DFT results

α-SnS (Pnma), under 1 GPa pressure; PET-OMAD-S (machine-learned potential) (remark: doubtful: it relaxed to a cell whose proportions differ from the given one's by over 8%); isotropic average of the lattice thermal conductivity tensor at room temperature 2.109 W/(m K); directionally averaged lattice thermal conductivity at room temperature without isotope scattering 2.133 W/(m K) [expt.: SnS (Pnma) at ambient pressure: thermal conductivity = 2.42 W/(m K) (single crystal, 300 K, light flash and DSC)]
wurtzite GaN; GGA-PBEsol; isotropic average of the lattice thermal conductivity tensor at room temperature 220.3 W/(m K); κ_lat ⊥ c at room temperature 221.8 W/(m K); lattice thermal conductivity in the c direction at room temperature 217.3 W/(m K); directionally averaged lattice thermal conductivity at room temperature without isotope scattering 296.8 W/(m K) [expt.: thermal conductivity = 230 W/(m K) (295 K), thermal conductivity = 2 W/(cm K) (single crystal, 1e+18 carriers per cm³, in the basal plane, 298 K, n-type, laser flash), thermal conductivity = 2 W/(cm K) (single crystal, 1e+18 carriers per cm³, along c, 298 K, n-type, laser flash)]